According to HSE06@PBE, a sheet of Bi1 I2 La1 O2 [P4mm] (N = 2 layers) (remark: doubtful) has an ionization potential (IP) of 6.97 eV.
According to HSE06@PBE, a (11-20) slab of Ge1 Se1 Sn1 Te1 [R3m] (6.3 Å thick layer) has an ionization potential (IP) of 4.73 eV.
According to DFT (PBE), the (010) surface of SnSiO4 [Cmmm] (9.7 Å film) has an ionization potential (IP) of 6.92 eV.
According to DFT (PBE), the (11-20) surface of Ga2AlP2As [P3m1] (3.9 Å film) has an ionization potential (IP) of 5.62 eV.
At the DFT (PBEsol) level, a (11-20) slab of B2 C1 S1 [R3m] (8.7 Å thick layer) shows an ionization potential (IP) of 4.75 eV.
At the vdW-DF-C09 level, a sheet of Janus PtSSe (N = 3 layers) (remark: doubtful) shows an ionization potential (IP) of 4.53 eV.
According to DFT (PBE), a (010) slab of Au2 K1 Li1 S2 [Amm2] (8.8 Å thick layer) (remark: doubtful: the cells may differ in a second way, such as a distortion that only some of them made, so their differences needn't come from the stated change) has an ionization potential (IP) of 4.54 eV.
According to WC, a (11-20) slab of alpha-LiGaO₂ (7.3 Å thick layer) has an ionization potential (IP) of 5.83 eV.
At the PBE+D4 level, a sheet of Bi1 Sb5 Te9 [Cm] (N = 2 layers) shows an ionization potential (IP) of 4.86 eV.
At the PBE+D3(BJ) level, a (001) film of LiBr (about 14 Å thick, with Cu for the outermost Li) shows an ionization potential (IP) of 4.77 eV.
According to DFT (PBE), the (100) surface of YTaO4 [P21] (15.5 Å film) has an ionization potential (IP) of 6.76 eV.
According to DFT (PBE), a (100) slab of α-cristobalite SiO₂ (5.1 Å thick layer) has an ionization potential (IP) of 8.53 eV. When SiO2 (amorphous) is measured, the ionisation energy is 9.4 eV.
At the DFT-LDA level, a (110) slab of Ge1 Si1 [Imm2] (d_slab = 6.9 Å, hydrogen termination) shows an ionization potential (IP) of 4.43 eV.
According to DFT-LDA, a sheet of Bi2Te2S has an ionization potential (IP) of 5.69 eV.
According to HSE06@PBE, a (11-20) slab of Ca2 F1 N1 [R-3m] (3.5 Å thick layer) has an ionization potential (IP) of 3.29 eV.
At the r2SCAN meta-GGA level, a sheet of WS2 [P63/mmc] (2 layers) shows an ionization potential (IP) of 5.43 eV. In experiments on WS2 (R3m), the ionisation energy is 5.74 eV (film, 1 layer).
According to DFT (PBEsol), a (001) slab of scheelite HfGeO₄ (10.4 Å thick layer) has an ionization potential (IP) of 7.59 eV.
At the RPBE level, a sheet of rhombohedral Bi₂Se₃ (N = 2 layers) shows an ionization potential (IP) of 5.47 eV.
According to HSE06@PBE, the (11-20) surface of Cs2HF [R-3m] (8.8 Å film) has an ionization potential (IP) of 3.78 eV.
At the HSE06@PBE level, a (110) slab of Ga1 Nb1 O4 [C2/m] (10.8 Å thick layer) shows an ionization potential (IP) of 8.40 eV.
According to DFT (PBE), a (11-20) slab of Mg1 O2 Zn1 [P-6m2] (7.0 Å thick layer) has an ionization potential (IP) of 4.76 eV.
According to HSE06@PBE, a sheet of Bi2 S3 [R-3m] (N = 3 layers) has an ionization potential (IP) of 6.49 eV.
At the DFT (PBEsol) level, a (100) slab of Cd2 O8 Sn3 [C2/m] (10.6 Å thick layer) shows an ionization potential (IP) of 6.34 eV.
At the DFT (PBEsol) level, the (010) surface of CsRbCu2O4 [Amm2] (10.2 Å film) shows an ionization potential (IP) of 3.50 eV.